Simulation summary

Cd1 Hg1 Se2 in #8 / GGA-PBEsol / mean bond length between the Se site and its 4 nearest neighbours 2.645 angstrom
Pb2BiVO6 in P4/mmm / GGA-PBE (remark: not the ground state) / total magnetic moment per atom 0.08 Bohr magnetons per atom
S1 Se1 Zn2 in #156, -3.6% biaxial strain in the (0001) plane / SevenNet-0 (machine-learned potential) / ΔE vs. the undeformed cell 22.26 meV atom⁻¹ / average in-plane stress (tensile positive) -4.672 GPa
Mo1 N2 Ti1 in #187, -1% biaxial strain in the (10-10) plane / PET-OMat-S (machine-learned potential) / mean atomic volume 9.8 Å³/atom
Ge4 S2 Se3 Sn1 in #160, +1% biaxial strain in the (10-10) plane / GGA-PBE / ΔE vs. the undeformed cell 0.904 meV atom⁻¹ / average in-plane stress (tensile positive) 0.510 GPa
Ce1 Cu1 H1 Sn1 in #164 / SevenNet-l3i5+D3(BJ) (machine-learned potential) / shear modulus (VRH average) 31.81 GPa / E_VRH 84.81 GPa / stiffness matrix element C11 148.4 GPa / stiffness matrix element C12 74.92 GPa / stiffness matrix element C13 70.43 GPa / stiffness matrix element C33 81.71 GPa
Ge3 Hf1 O8 in #111 / r²SCAN / static relative permittivity 20.5
Fe3 Li3 O8 Pd1 in #166, -1.6% biaxial strain in the (0001) plane / AM05+U / total magnetic moment per atom 1.00 Bohr magnetons per atom
Al1 Na3 P2 in #15, -3% biaxial strain in the (001) plane / PET-OMat-S+D3(BJ) (machine-learned potential) / mean atomic volume 20.3 Å³/atom; vs measured: unstrained Al1 Na3 P2 (Ibam): volume = 22.63 Å³/atom (diffraction)
Cr1 F12 Hf1 Zr2 in #166, +1.2% biaxial strain in the (0001) plane / GGA-PBEsol / mean atomic volume 17.9 Å³/atom
Al1 In3 O6 in #146, -3% biaxial strain in the (10-10) plane / GGA-PBE / lattice constant c 13.84 angstrom / density 6.716 g/cc / average nearest-neighbour interatomic distance 1.986 angstrom / minimum distance from In to its nearest neighbors 2.088 angstrom / first-shell In bond distance (max.) 2.337 angstrom / out-of-plane strain ε_⊥ for the (10-10) orientation 2.627 %
K6 S4 Zn1 in #186, +1.5% uniaxial strain along [11-20], other dimensions held / GGA-PBE / ΔE vs. the undeformed cell 0.835 meV atom⁻¹ / tension-positive uniaxial stress 0.587 GPa
Bi2 Ga1 In1 in #160, -0.8% biaxial strain in the (0001) plane / DFT-LDA / N(E) within ~0.2 eV of E_F 0.119 states/eV per atom / ΔE vs. the undeformed cell 1.082 meV atom⁻¹ / average in-plane stress (tensile positive) -0.644 GPa
Li2Sn2C3 in R3m, at 2 GPa / PET-OMat-S (machine-learned potential) / mean atomic volume 14.0 Å³/atom
TiTe2 (titanium ditelluride) in #227 / GGA-PBEsol / heat of formation -0.66 eV/atom; vs measured: TiTe2 (P-3m1): formation enthalpy = -50.9 kcal/mol
Ge2 Hf1 Ti1 in #38, +2% biaxial strain in the (001) plane / GGA-PBEsol (remark: doubtful) / mean Fermi velocity ⟨v_F⟩ 3.550 10⁵ m/s